[r²SCAN] tetragonal tantalum disilicide in P4/nmm: density of states within about 0.2 eV of the Fermi level = 0.292 states/eV per atom, Drude plasma energy (mean over directions) = 4.338 eV, Drude plasma energy (in the basal plane) = 4.769 eV, Drude plasma energy (along c) = 3.313 eV, resistivity times mean free path, ρλ (mean over directions) = 16.35 10⁻¹⁶ Ω m², resistivity times mean free path, ρλ (in the basal plane) = 13.71 10⁻¹⁶ Ω m²; vs expt.: TaSi2 (P6222): plasma energy = 2.6 eV (optical), plasma energy = 3.45 eV (optical)
[HSE] hexagonal CuLaSi in P6₃/mmc: volume = 21.6 Å³ per atom; vs expt.: volume = 21.41 Å³/atom (diffraction)
[PET-OMat-S (machine-learned potential)] hexagonal MoZrHfN₃ in P6₃mc: shear modulus (Hill average) = 115.6 GPa, Young's modulus (Hill average) = 302.0 GPa, elastic constant C11 = 416.0 GPa, elastic constant C12 = 161.2 GPa, elastic constant C13 = 193.1 GPa, elastic constant C33 = 413.9 GPa
[DFT-LDA] tetragonal InTi₂LaC in P4/mmm, using the LaTi₂AlC cell parameters: density of states within about 0.2 eV of the Fermi level = 0.987 states/eV per atom, spin polarisation near the Fermi level = 2.17 %, largest spin moment on one atom = 0.059 μB
[PET-OMat-S (machine-learned potential)] trigonal Zn₃SeTe₂ in P3m1: formation energy = -0.53 eV per atom
[r2SCAN+D3(BJ)-ATM] rhombohedral ordered In₀.₂₅Ga₀.₅Al₀.₂₅As in R3m: calculated band gap = 0.70 eV
[GGA-PBEsol] monoclinic SnPd₅ in C2/m, biaxially strained by -1.5% in the (010) plane: lowest optical phonon at the zone centre (negative if imaginary) = 99.49 cm⁻¹
[PET-MAD-S 1.6 (machine-learned potential)] tetragonal ordered CdS₀.₂Se₀.₈ in I4̄m2: volume = 28.1 Å³ per atom